DFT results

| Compound | Space group | Case | measured | Method | Average volume per atom [Å^3/atom] |
|---|---|---|---|---|---|
| copper zirconium antimonide (CuZr2Sb3) | P-4m2, no. 115 | - | volume = 22.51 Å³/atom (diffraction) | r²SCAN | 22.2 |
| TiTaRuAl5 | P4/mmm | - | - | r²SCAN | 15.3 |
| Ru-Rh-Al compound Ru2RhAl3 | Cmmm, no. 65 | - | - | r²SCAN | 13.2 |
| barium osmium oxide (BaOs2O6) | P-31m, no. 162 | - | - | HSE12 | 14.9 |
| CaMg2Ga4 | I4/mmm | - | - | PBEsol | 19.7 |
| ordered Y2NBr2.5Cl0.5 | Cm, no. 8 | - | - | PET-OMAD-S (machine-learned potential) | 24.9 |
| Ti2NiAg | P4/mmm | - | - | BEEF-vdW | 15.5 |
| V-Mo compound V6Mo | R-3, no. 148 | -1.5% (0001) biaxial strain | - | HSE06 | 13.5 |